First-principles data

r²SCAN0+SOC gives rhombohedral ordered TlO3Br0.5Cl0.5 (R3m) (remark: doubtful: it relaxed to a cell whose proportions differ from the given one's by over 8%) a calculated smallest direct gap of 6.485 eV.
HSE predicts that MgCd2HgS4 (I-42m) (+0.8% uniaxial strain along [100]) has a calculated smallest direct gap of 2.208 eV, a median energy of the optical transitions of 7.025 eV, an energy relative to the unstrained cell of 0.135 meV/atom and a uniaxial stress, positive in tension of 0.241 GPa.
PBE0 gives rhombohedral ordered Y2Hf0.5Zr1.5O7 (R-3m) a calculated smallest direct gap of 5.285 eV.
r²SCAN predicts that triclinic C2H7N3O2 (P-1) (-1.2% biaxial strain in the (010) plane) has a calculated smallest direct gap of 4.114 eV.
vdW-DF-C09 gives trigonal SiBi4Se7 (P-3m1) (-3% biaxial strain in the (0001) plane) a calculated smallest direct gap of 0.598 eV.
DD-RSH-CAM gives triclinic C4H6Cl10Si4 (P-1) a calculated smallest direct gap of 8.584 eV.
r²SCAN+D3(BJ)-ATM predicts that C6H5I2N (P212121) (+2% biaxial strain in the (010) plane) has a calculated smallest direct gap of 3.048 eV.
DFT-LDA gives alpha-calcium fluoride (+0.5% uniaxial strain along [111]) a calculated smallest direct gap of 7.172 eV. When unstrained CaF2 (Fm-3m) is measured, the smallest direct gap is 12.1 eV (far-UV reflectance).